{"formula": "tetragonal FeMoF6", "sg": "I4/m", "xc": "r²SCAN+U", "V/N [Å³ per atom]": 15.0}
{"formula": "RbSr2Nb3O10", "sg": "P4/mmm", "xc": "HSE06", "V/N [Å³ per atom]": 14.7, "experimental value": "volume = 14.48 Å³/atom (diffraction)"}
{"formula": "orthorhombic germane", "sg": "P2_12_12_1", "xc": "r²SCAN+rVV10", "V/N [Å³ per atom]": 12.8}
{"formula": "tetragonal rubidium tetrafluoroborate", "sg": "I-42m", "xc": "r²SCAN", "V/N [Å³ per atom]": 17.6, "experimental value": "RbBF4 (Pnma): volume = 15.61 Å³/atom (diffraction)"}
{"formula": "orthorhombic HfOsGe", "sg": "Pnma", "xc": "r²SCAN", "V/N [Å³ per atom]": 16.5}
{"formula": "tetragonal manganese copper nitride", "sg": "P4/mmm", "xc": "r²SCAN", "V/N [Å³ per atom]": 12.2}
{"formula": "InTaF6", "sg": "R-3", "xc": "r²SCAN", "V/N [Å³ per atom]": 19.0}
{"formula": "BaMnGe", "sg": "P4/nmm", "xc": "r²SCAN", "V/N [Å³ per atom]": 26.9, "experimental value": "volume = 26.73 Å³/atom (diffraction)"}
{"formula": "tetragonal Hf3Ti2Ni4Ir11", "sg": "P4/mmm", "xc": "r²SCAN", "V/N [Å³ per atom]": 14.2}
{"formula": "trigonal TiVF6", "sg": "P-31c", "xc": "PBE", "V/N [Å³ per atom]": 13.2}
{"formula": "rhombohedral Na2Al2Si3C5", "sg": "R3m", "xc": "HSE06", "V/N [Å³ per atom]": 11.8}
{"formula": "Mn2NiAl", "sg": "I-4m2", "xc": "r²SCAN+rVV10", "V/N [Å³ per atom]": 12.5}
{"formula": "monoclinic KTaSe3", "sg": "P2_1/c", "xc": "r²SCAN", "V/N [Å³ per atom]": 28.7}
{"formula": "MgF2·5H2O", "sg": "P-1", "xc": "r²SCAN+D3", "V/N [Å³ per atom]": 8.2}
{"formula": "cubic NaAcTl2", "sg": "Fm-3m", "xc": "r²SCAN+rVV10", "V/N [Å³ per atom]": 30.6}
{"formula": "full-Heusler Fe2NbAl", "xc": "PBE", "V/N [Å³ per atom]": 12.9}